According to optB88-vdW, cubic Mo₂Ti in Fd3̄m, no. 227 has a lowest optical phonon frequency at Γ (imaginary shown as negative) of 147.6 cm^-1. At the OFR2 level, tetragonal ordered CdSi₀.₅Ge₀.₅P₂ in I4̄, no. 82 shows an E_form of -0.19 eV per atom. At the PBEsol level, hexagonal ordered Mo₀.₇₅W₀.₂₅N in P6̄m2, no. 187 (-1.6% uniaxial strain along [11-20]) (remark: without LO-TO splitting) shows a highest Γ-point phonon frequency of 608 cm^-1. According to HSE06+D3, orthorhombic PH₂F₃ in Cmcm, no. 63 (at 2 GPa) has an atomic volume of 10.4 Å³/atom. According to r2SCAN+rVV10, tetragonal La₂SrS₂F₄ in I4/mmm, no. 139 (+1% biaxial strain in the (001) plane) has a computed minimum direct band gap of 2.247 eV. At the PBEsol level, trigonal Ga₂Ti₆N in P3̄m1, no. 164 shows a lowest optical phonon frequency at Γ (imaginary shown as negative) of 94.86 cm^-1. At the optB86b-vdW level, orthorhombic ZrY₂O₅ in Cmcm, no. 63 shows a conduction-band effective mass of 0.79 mₑ. At the r2SCAN level, rhombohedral ordered Sn₀.₃Ge₀.₁Si₀.₆ in R3m, no. 160 (remark: without LO-TO splitting) shows a highest Γ-point phonon frequency of 464 cm^-1. According to CAM-B3LYP, tetragonal CuYOS in P4/nmm, no. 129 has a computed bandgap energy of 5.95 eV. According to HSEsol, tetragonal GdVO₄ (gadolinium vanadate) in I4₁/a, no. 88 (remark: without LO-TO splitting) has a highest Γ-point phonon frequency of 889 cm^-1. When it is measured, the highest zone-centre phonon is 830 cm⁻¹ (Raman). According to HSE06, monoclinic ZnBe₃SeTe₃ in Pm, no. 6 has an E_form of -0.57 eV per atom. According to r2SCAN+D3(BJ), PtNO2F6 in Cmmm has a magnetic moment per atom of 0.10 Bohr magnetons per atom. According to HSE06, monoclinic Ga₃InNAs₃ in Pm, no. 6 (+3% biaxial strain in the (010) plane) has an electronic DOS in a window of about ±0.2 eV centered on the Fermi energy of 0.028 states/eV per atom, a ΔE vs. the undeformed cell of 20.66 meV/atom and a ⟨σ∥⟩ (tension positive) of 5.099 GPa. At the PBEsol level, cubic NbK₂AsO₆ in Fm3̄m, no. 225 shows a lowest optical phonon frequency at Γ (imaginary shown as negative) of 193.6 cm^-1, an average high-frequency dielectric constant of 5.345, a lattice thermal conductivity at room temperature, averaged over x, y and z of 13.46 W/(m·K), a Tr(κL)/3 at room temperature with zero isotopic mass variance of 13.56 W/(m·K), an orientationally averaged refractive index in the long-wavelength limit of 2.312 and a signed birefringence (nε − nω) of 0.000. According to PBEsol, L12 Mn₃Ge in Pm3̄m, no. 221 (remark: without LO-TO splitting) has a highest Γ-point phonon frequency of 306 cm^-1. According to PBEsol, Ta2VN3 in P-62c has a single-crystal elastic constant C33 of 686.3 GPa, a single-crystal elastic constant C44 of 188.5 GPa, a Voigt-Reuss-Hill Poisson ratio ν_VRH of 0.256, an isotropic aggregate VP of 6.838 km/s, an aggregate shear-wave velocity VS of 3.918 km/s and a ΘD (elastic) of 591.2 K.